DFT results

At the GFN1-xTB (tight binding) level, willemite-II Si3N4 (I-43d) (-3% biaxial strain in the (110) plane) shows an atomic volume of 10 A^3/atom. In experiments on unstrained Si3N4 (P63/m), the volume is 10.39 Å³/atom (150 K, diffraction).

According to r²SCAN+rVV10, AlO₆ScY₂ (P6̄m2) has an atomic volume of 13 A^3/atom.

According to SevenNet-0 (machine-learned potential), Cu2In2SnSb (P-4m2) (+4.5% biaxial strain in the (001) plane) has an atomic volume of 24 A^3/atom.

According to PBEsol, GePb5C5Sn (Cm) has an atomic volume of 20 A^3/atom.

At the PBE+D3(BJ) level, Mo₃S₄Se₄Ti (Pm) shows an atomic volume of 19 A^3/atom.

At the rSCAN level, rutile O₂Ti shows an atomic volume of 10 A^3/atom. In the lab, O2Ti (P42/mnm) shows a volume of 10.39 Å³/atom (diffraction).

At the r2SCAN level, SiSn₅ (P3̄m1) shows an atomic volume of 33 A^3/atom.

At the PW91 level, GaAl3O6 (Cm) (-0.8% uniaxial strain along [001]) shows an atomic volume of 10 A^3/atom.

At the PBEsol level, Ge3Si3N8 (P-6) (-2% uniaxial strain along [11-20]) shows an atomic volume of 11 A^3/atom.

According to non-SCC DFTB (tight binding), SiO2 (Ima2) (+0.75% biaxial strain in the (100) plane) has an atomic volume of 17 A^3/atom. When unstrained SiO2 (P3121) is measured, the volume is 12.58 Å³/atom (diffraction).

According to PBE, Al₂LaO₆Y (P4/mmm) (under 2.5 GPa pressure) has an atomic volume of 11 A^3/atom.

At the LAK level, 2H-AlP (ε_biax = -3.6% in the (112̄0) plane) shows an atomic volume of 20 A^3/atom.

According to PBEsol, H₂KPr (P3̄m1) (under 1.5 GPa pressure) has an atomic volume of 16 A^3/atom.

At the PBEsol level, Ge4WSiO8 (P2/m) shows an atomic volume of 13 A^3/atom.

According to rSCAN, HfN₄Sc₃ (Pm3̄m) has an atomic volume of 11 A^3/atom.

According to PBEsol, AsB₃Sb₂ (P3m1) has an atomic volume of 16 A^3/atom.